Calculated properties

With r2SCAN, we obtain for CuNa$_{2}$O$_{2}$Rb (space group No. 139) a volume of 16.9 Å^3/atom.

With PBEsol, we obtain for AsNi$_{2}$ (space group No. 129) a volume of 12.2 Å^3/atom.

With PBEsol, we obtain for BaBi$_{2}$Cu$_{2}$La (space group No. 164) a volume of 27.4 Å^3/atom.

With PET-MAD-S 1.6 (machine-learned potential), we obtain for mercury(II) sulfide (space group No. 59) a volume of 28.5 Å^3/atom. In the lab, HgS (F-43m) shows a volume of 25.05 Å³/atom (diffraction).

With HSEsol, we obtain for HfSc3Co2 (space group Fmm2) a volume of 17.8 Å^3/atom.

Calculations on AuCaCuLa (space group No. 216) with SOGGA yield a volume of 23.1 Å^3/atom.

With rev-vdW-DF2, we obtain for rhenium diboride (space group No. 166) (+1.6% biaxial strain in the (10-10) plane) a volume of 9.1 Å^3/atom. As measured, unstrained ReB2 (P63/mmc) has a volume of 9.08 Å³/atom (diffraction).

Calculations on Ca$_{4}$ClIN$_{2}$ (space group No. 166) (-2.4% biaxial strain in the (11-20) plane) with PBEsol yield a volume of 19.5 Å^3/atom.